Simulation summary

Ru-Ni-Cu compound RuNiCu2 (Cm, monoclinic), biaxially strained by +1% in the (100) plane; GGA-PBE; lattice constant a: 9.396 Å; unit-cell edge length b: 2.561 Å; c: 4.628 Å; density ρ: 9.572 g/cm^3; average nearest-neighbour interatomic distance: 2.527 Å; minimum distance from Ni to its nearest neighbors: 2.534 Å
LiMnVF6 (P42nm), -2.25% biaxial strain in the (110) plane; r²SCAN; lattice constant a: 4.672 Å; c: 9.155 Å; density ρ: 3.771 g/cm^3; average nearest-neighbour interatomic distance: 1.951 Å; minimum distance from Li to its nearest neighbors: 1.933 Å; first-shell Li bond distance (max.): 2.075 Å; vs experimental value: unstrained LiMnVF6 (P42nm): a = 4.735, c = 9.41 Å (293 K, diffraction); unstrained LiMnVF6 (trigonal, LiMnGaF6 type, P321): density = 3.705 g/cm³ (X-ray density)
GeSiCSn (Pmm2, orthorhombic), under an applied pressure of 10 GPa; GGA-PBEsol; lattice constant a: 3.068 Å; unit-cell edge length b: 3.977 Å; c: 5.349 Å; density ρ: 5.890 g/cm^3; average nearest-neighbour interatomic distance: 2.054 Å; minimum distance from Sn to its nearest neighbors: 2.188 Å
gallium aluminum phosphide (Ga5AlP6) (P3m1, trigonal), biaxially strained by -1% in the (0001) plane; GGA-PBE; lattice constant a: 3.844 Å; c: 19.26 Å; density ρ: 3.783 g/cm^3; average nearest-neighbour interatomic distance: 2.366 Å; minimum distance from Ga to its nearest neighbors: 2.366 Å; first-shell Ga bond distance (max.): 2.390 Å
strontium chromium tungsten oxide (Sr4Cr6WO16) (C2, monoclinic); PBE+U; lattice constant a: 13.59 Å; unit-cell edge length b: 10.36 Å; c: 9.627 Å; cell angle beta (conventional cell): 134.7 degrees
Li2Fe2PAs (P4mm, tetragonal); GGA-PBEsol; lattice constant a: 3.704 Å; c: 5.986 Å; density ρ: 4.681 g/cm^3; average nearest-neighbour interatomic distance: 2.369 Å; minimum distance from Li to its nearest neighbors: 2.624 Å; first-shell Li bond distance (max.): 2.815 Å
ordered Hf0.25Ti0.75O2 (C2/m, monoclinic), biaxially strained by -2% in the (100) plane; GGA-PBEsol; lattice constant a: 9.505 Å; unit-cell edge length b: 5.908 Å; c: 4.560 Å; density ρ: 5.837 g/cm^3; average nearest-neighbour interatomic distance: 1.942 Å; minimum distance from Ti to its nearest neighbors: 1.923 Å
Au-Ag-In compound AuAg3In2 (P-6m2, hexagonal), under an applied pressure of 4 GPa; GGA-PBEsol; lattice constant a: 4.677 Å; c: 5.659 Å; density ρ: 11.62 g/cm^3; average nearest-neighbour interatomic distance: 2.734 Å; minimum distance from In to its nearest neighbors: 2.700 Å; first-shell In bond distance (max.): 3.055 Å